Simulation summary

## WTaSe$_{3}$Te (No. 156), (0001) in-plane biaxial strain of +3%
r2SCAN+rVV10 results
volume: 23.8 Å³/atom

## InGa3N4 (P-43m)
PBEsol results
volume: 12.3 Å³/atom

## tetradymite-type Te2Bi2Se (R-3m)
r2SCAN+D3(BJ) results
volume: 32.9 Å³/atom

## V5Pt (Cmmm)
HSE06 results
volume: 13.2 Å³/atom

## SnGe (No. 186)
r2SCAN results
volume: 28.7 Å³/atom

## Al5AsSb4 (R3m), at 1.5 GPa
r2SCAN+D3(BJ) results
volume: 27.1 Å³/atom

## Ru$_{2}$ZrSc (No. 225)
PBEsol results
volume: 16.4 Å³/atom

## ZnPt$_{2}$Ir (No. 123)
PBEsol results
volume: 14.3 Å³/atom

## Ti2S (P63/mmc)
BEEF-vdW results
volume: 16.1 Å³/atom
experiment: Ti2S (Pnnm): volume 14.72 Å³/atom (diffraction)

## RhWV$_{2}$ (No. 123)
PBEsol results
volume: 13.8 Å³/atom

## Ni$_{2}$Pd$_{2}$GeSi (No. 99)
MACE-MPA-0 (machine-learned potential) results
volume: 13.4 Å³/atom

## TlAsF4 (C2)
r2SCAN results
volume: 18.7 Å³/atom

## HgCd$_{3}$Se$_{4}$ (No. 160)
PBEsol results
volume: 28.3 Å³/atom

## SnInNi$_{2}$ (No. 194)
PET-OMat-S (machine-learned potential) results
volume: 16.4 Å³/atom

## TaVSiC3 (P3m1)
PBEsol results
volume: 11.8 Å³/atom

## Ni$_{2}$TiZrGe$_{4}$ (No. 99)
LDA results
volume: 14.6 Å³/atom

## AlGa$_{2}$HgBa (No. 119)
PET-MAD-S 1.6 (machine-learned potential) results
volume: 23.8 Å³/atom

## AlCs$_{2}$F$_{5}$ (No. 123)
PBEsol results
volume: 20.5 Å³/atom
experiment: AlCs2F5 (Pmn21): volume 19.29 Å³/atom (295 K, diffraction)

## RuZrLiSb (No. 216)
LDA results
volume: 15.8 Å³/atom

## Cs₂AsBr₅ (#107)
r2SCAN+D3(BJ) results
volume: 38.8 Å³/atom

## Pd$_{2}$MgAs (No. 225)
LDA results
volume: 15.0 Å³/atom

## Sc3C2 (C2/m)
HSE06 results
volume: 16.7 Å³/atom

## Y$_{3}$Ca (No. 123)
WC results
volume: 32.8 Å³/atom

## GaAl$_{3}$P$_{2}$Bi$_{2}$ (No. 160), (0001) in-plane biaxial strain of +0.75%
HSE03 results
volume: 26.2 Å³/atom